DFT results

| crystal | symmetry | case | theory | remark | computed electronic band gap [eV] | lab value |
|---|---|---|---|---|---|---|
| ScInMnMoO6 | R3 | - | DFT-r2SCAN | - | 0.00 | - |
| ordered Zr0.8Ti0.2In | P4/mmm, no. 123 | - | DFT-HSE06 | - | 0.00 | - |
| Ni2Pt7 | P-31m, no. 162 | (11-20) slab, 4.7 Å slab | DFT-HSE06 | - | 0.00 | - |
| FeIr2Pd | R-3m | (11-20) surface, 8.1 Å film | TM | - | 0.00 | - |
| CaO3 | Aea2, no. 41 | (010) slab, 9.1 Å slab | DFT-PBEsol | - | 2.50 | - |
| GaLiSSe | I212121, no. 24 | - | DFT-HSE06 | - | 3.72 | - |
| CoHfRuSc | P4mm, no. 99 | (110) slab, 8.9 Å slab | DFT-HSE06 | - | 0.00 | - |
| CoPTe | Pca21 | - | LAK | - | 0.68 | - |
| CrP | I41md | - | DFT-HSE06 | - | 0.00 | - |
| Hg2SSe | I-42d | - | HISS | - | 0.41 | - |
| AlHSiSr | P3m1, no. 156 | (11-20) slab, 16.8 Å slab | HLE17 | - | 1.06 | bulk AlHSiSr (P3m1): band gap 0.63 eV (powder, optical absorption) |
| Sn2PtS6 | R-3 | - | GW (G0W0@PBE) | - | 2.51 | - |
| Lu2Sc2CS3 | Cmmm | - | revTPSS | - | 0.00 | - |
| ordered Mg2Hf0.5Zr0.5Pb | P4/mmm, no. 123 | - | HISS | - | 0.00 | - |
| I4MgV | P2/m, no. 10 | - | MS1 | - | 2.44 | - |
| AsGaMg | C2, no. 5 | - | DFT-r2SCAN | - | 0.29 | - |
| Ge4La3Pt2 | C2/m, no. 12 | - | HSE12s | - | 0.00 | - |
| LiGaSi2O6 | C2/c | (001) surface, 9.9 Å film | r²SCAN+D4 | - | 2.97 | - |
| ordered BiSe1.75S0.25 | Cm, no. 8 | - | rev-vdW-DF2 | - | 0.59 | - |
| AlAs5B2Ga2 | R3m, no. 160 | - | DFT-PBEsol | doubtful: the gap is so narrow that the bands may be crossed or inverted | 0.13 | - |
| CuPd4Sn | C2/m, no. 12 | (010) slab, 8.6 Å slab | BEEF-vdW | - | 0.00 | - |
| O2Pb | - | film, in (010) orientation,, approximately 15 Å thick, with Se on the outermost O sites | HSE12+SOC | - | 0.00 | - |
| AlSi2Zr2 | - | film, in (100) orientation,, ~8 Å thick, indexed on the ordered crystal's axes, outermost Al replaced by In | MS-PBEl | - | 0.00 | - |
| AuV | P21/m, no. 11 | (010) slab, 6.9 Å slab | DFT-HSE06 | - | 0.00 | - |